DFT results

ScCu2InO4 (C2/m)
functional: hybrid DFT (HSE06)
calculated band gap: 2.64 eV

orthorhombic BaH2(100) slab (Pnma), 6.6 Å film
functional: DFT (PBEsol)
calculated band gap: 2.46 eV

trigonal ScGe2SbSe5 (P3m1), 2D sheet, 1 layer
functional: hybrid DFT (HSE06)
calculated band gap: 1.09 eV

orthorhombic ordered Sn0.75Si0.25O2 (Pmmm)
functional: DFT (PBE)
calculated band gap: 0.80 eV

rutile GeO2 (P42/mnm), (100) surface, 11.1 Å film
functional: HSE06@PBE
calculated band gap: 3.84 eV
experimental value: bulk GeO2 (rutile, P42/mnm): band gap = 4.68 eV (10 K, optical absorption)

orthorhombic Ni2PClBr2 (Pmm2), 2D sheet, 1 layer
functional: PBE+D3(BJ)
calculated band gap: 0.00 eV

SrS, (001) film, about 9 Å thick, with Ba for the outermost Sr
functional: DFT (LDA)
calculated band gap: 1.77 eV

rhombohedral GeSb2Se4 (R3m), 2D sheet, 1 layer
functional: hybrid DFT (HSE06)
calculated band gap: 0.29 eV